We ran DFT (r2SCAN) on MnCoSi in P-62m, hexagonal and found that its formation energy from the elements is -0.45 eV per atom. When K2Cd2BP3 in Cmcm is calculated with DFT (r2SCAN), the formation energy from the elements is -0.32 eV per atom. We ran DFT (PBE) on K<sub>4</sub>LiBO<sub>4</sub> in I222, orthorhombic and found that its magnetic moment per atom is 0.00 μB/atom. We ran DFT (r2SCAN) on EuMg<sub>2</sub>H<sub>6</sub> in P4/mmm, tetragonal (remark: the magnetic order is undecided) and found that its magnetic moment per atom is 0.78 μB/atom. When Al<sub>4</sub>CO<sub>4</sub> in I-4, tetragonal is calculated with hybrid DFT (HSE06), the calculated energy gap is 4.53 eV. We ran DFT (r2SCAN) on Rb<sub>3</sub>Zr<sub>2</sub>F<sub>11</sub> in I4/mmm, tetragonal and found that its formation energy from the elements is -3.69 eV per atom. When HgZnGeS<sub>4</sub> in I-4, tetragonal is calculated with DFT (PBEsol), the cell volume per atom is 22.6 Å^3/atom. We ran r2SCAN+rVV10 on RhTe<sub>8</sub> in R-3, rhombohedral and found that its formation energy with respect to competing phases is 187 meV/atom and its electronic density of states at the Fermi level N(E<sub>F</sub>) is 0.51 per eV per atom. We ran DFT (r2SCAN) on Ca<sub>2</sub>TiS<sub>4</sub> in Cmmm, orthorhombic and found that its formation energy from the elements is -1.99 eV per atom. We ran r2SCAN+rVV10 on FeRhO3 in R-3 and found that its cell volume per atom is 10.3 Å^3/atom. When Sr<sub>6</sub>Lu<sub>17</sub>AgO<sub>32</sub> in Pm, monoclinic is calculated with hybrid DFT (HSE06), the calculated energy gap is 4.89 eV. When Al<sub>2</sub>HfSe<sub>4</sub> in P3m1, trigonal is calculated with DFT (r2SCAN), the magnetic moment per atom is 0.00 μB/atom. We ran r2SCAN+U on ZnCo3O4 in Pm and found that its magnetic moment per atom is 0.00 μB/atom. We ran r2SCAN+rVV10 on NiTcO<sub>3</sub> in R32, rhombohedral and found that its magnetic moment per atom is 0.00 μB/atom. When Zr<sub>4</sub>NiIr in I422, tetragonal is calculated with DFT (r2SCAN), the ρ is 8.86 g/cm^3, the formation energy with respect to competing phases is 17 meV/atom, the atomization energy per atom is 6.27 eV per atom and the electronic density of states at the Fermi level N(E<sub>F</sub>) is 1.20 per eV per atom. When NaMnSe<sub>2</sub> in P3m1, trigonal is calculated with r2SCAN+rVV10, the cell volume per atom is 24.5 Å^3/atom. We ran DFT (r2SCAN) on Li2LaPd2As2 in R-3m and found that its ρ is 6.74 g/cm^3, its formation energy with respect to competing phases is -23 meV/atom, its atomization energy per atom is 4.02 eV per atom and its electronic density of states at the Fermi level N(E<sub>F</sub>) is 0.21 per eV per atom. When Dy<sub>2</sub>RhHg in Fm-3m, cubic is calculated with DFT (r2SCAN), the cell volume per atom is 22.3 Å^3/atom. When Pr<sub>2</sub>Cr<sub>2</sub>Si<sub>4</sub>C in Cmmm, orthorhombic is calculated with DFT (PBE) (remark: 4f moments left out), the maximum local magnetic moment is 0.95 μB, the saturation magnetization is 0.15 T, the magnitude of the spin polarisation P at the Fermi energy is 7 % and the energy advantage of parallel spin alignment over the best alternative arrangement is 1 meV per magnetic atom. When Bi<sub>4</sub>S<sub>3</sub> in R3m, rhombohedral is calculated with hybrid DFT (HSE06), the calculated energy gap is 1.23 eV. When Ca<sub>2</sub>Fe<sub>3</sub>O<sub>7</sub> in R3m, rhombohedral is calculated with r2SCAN+U, the ρ is 3.11 g/cm^3 and the formation energy with respect to competing phases is 85 meV/atom. When CrTiOCl<sub>7</sub> in Imm2, orthorhombic is calculated with DFT (PBE), the maximum local magnetic moment is 1.64 μB, the saturation magnetization is 0.03 T and the energy advantage of parallel spin alignment over the best alternative arrangement is 0.0 meV per magnetic atom. When KMg<sub>2</sub>InS<sub>4</sub> in I-42m, tetragonal is calculated with DFT (r2SCAN), the calculated minimum direct band gap is 2.94 eV. In the lab, Bi2O3 (Pccn) shows a volume of 17.62 Å³/atom (293 K, diffraction). When epsilon-Bi2O3 in Pccn is calculated with r2SCAN+rVV10, the cell volume per atom is 17.3 Å^3/atom. When Ag<sub>2</sub>MnSe<sub>2</sub> in P-3m1, trigonal is calculated with r2SCAN+rVV10, the compression modulus is 73 GPa. When TiMoSn in P6<sub>3</sub>/mmc, hexagonal is calculated with DFT (r2SCAN), the ρ is 8.36 g/cm^3, the formation energy with respect to competing phases is 164 meV/atom, the atomization energy per atom is 4.61 eV per atom and the electronic density of states at the Fermi level N(E<sub>F</sub>) is 0.72 per eV per atom. When CeAgSi2 in Cmcm is calculated with DFT (PBE), the formation energy from the elements is -0.51 eV per atom. When FeBrF<sub>2</sub> in P4/nmm, tetragonal is calculated with r2SCAN with spin-orbit coupling, self-consistent, the MAE per unit volume K in r2SCAN with self-consistent spin-orbit coupling is -5.61 MJ/m³ and the self-consistent r2SCAN magnetic anisotropy energy per magnetic atom is -2.690 meV. We ran r2SCAN+rVV10 on Cd13Sb10 in P-1 (gap: HSE06, wavelength: 589, thickness: 500) and found that its calculated Kane energy at the minimum direct band gap is 0.76 eV. We ran DD-r2SCANH with spin-orbit coupling on RbICl<sub>2</sub> in R-3m, rhombohedral and found that its E<sub>g</sub>^dir − E<sub>g</sub> (DD-r2SCANH) is 0.36 eV. In experiments on Tl3TaS4 (I-43m), the band gap is 2.6 eV. We ran DFT (r2SCAN) on Tl3TaS4 in P63 and found that its calculated energy gap is 3.08 eV. In experiments on NaNiO2 (monoclinic low-temperature form, C2/m), the density is 4.72 g/cm³. When NaNiO<sub>2</sub> in Imma, orthorhombic is calculated with r2SCAN+U, the ρ is 4.87 g/cm^3, the formation energy with respect to competing phases is 57 meV/atom and the electronic density of states at the Fermi level N(E<sub>F</sub>) is 0.39 per eV per atom.